{"compound": "Co3PdSi4", "space_group": "R3, rhombohedral", "method": "MACE-MPA-0 (machine-learned potential)", "G_H [GPa]": 90.12, "polycrystalline Young's modulus (Hill) [GPa]": 238.3, "elastic stiffness constant C11 [GPa]": 346.9, "elastic stiffness constant C12 [GPa]": 160.6, "elastic stiffness constant C13 [GPa]": 156.7, "elastic stiffness constant C33 [GPa]": 369.5}
{"compound": "InAlN2", "space_group": "P3m1", "system": "+0.75% uniaxial strain along [1-100]", "experiment": "Al0.5In0.5N (alloy, wurtzite, P63mc): optical gap = 2.56 eV (film, sputtered on sapphire, degenerate n-type 10^20-10^21 cm-3, Burstein-Moss shifted)", "method": "PBEsol", "calculated band gap E_g [eV]": 0.91}
{"compound": "ilmenite-type NiMnO3", "experiment": "a = 4.905 Å (ilmenite, 298 K)", "method": "PBEsol", "a-axis lattice constant [Å]": 4.854, "length of lattice vector c [Å]": 13.38, "theoretical density [g/cm^3]": 5.901, "average distance from each atom to its closest neighbor [Å]": 1.882, "shortest Mn–X distance (X in the first shell) [Å]": 1.866, "d_max from Mn to its first coordination shell [Å]": 1.944}
{"compound": "WReS2Se2", "space_group": "P-6m2", "method": "optB88-vdW", "ΔE_f [eV atom⁻¹]": -0.54}
{"compound": "Al2PAs", "space_group": "R3m, rhombohedral", "method": "r²SCAN", "lowest optical-branch frequency at the BZ center (negative for an imaginary mode) [cm-1]": 96.45}
{"compound": "Ge3Si", "space_group": "P3m1, trigonal", "method": "HSE06", "calculated band gap E_g [eV]": 0.60}
{"compound": "Co2PtSi6", "space_group": "Immm, orthorhombic", "method": "PET-OMat-S (machine-learned potential)", "cell volume per atom [Å3/atom]": 13.9}
{"compound": "layered Li2MnO3", "space_group": "C2/m", "experiment": "optical gap = 2.03 eV (roughly, at an unstated temperature, from the optical absorption edge)", "method": "PBEsol", "remark": "not the ground state", "calculated band gap E_g [eV]": 1.43}
{"compound": "α-Al2O3", "space_group": "R-3c", "experiment": "band gap = 9.0 eV (sapphire, 300 K)", "method": "r²SCAN", "calculated band gap E_g [eV]": 7.14}
{"compound": "ZnB4In", "space_group": "Pmmm, orthorhombic", "method": "PBEsol", "cell volume per atom [Å3/atom]": 10.0}
{"compound": "Ca3PCl3 perovskite", "method": "PBEsol", "ΔE_f [eV atom⁻¹]": -2.06}
{"compound": "VTaO5", "space_group": "I4mm, tetragonal", "method": "PBEsol", "remark": "doubtful: the gap is so narrow that the bands may be crossed or inverted", "calculated band gap E_g [eV]": 0.12}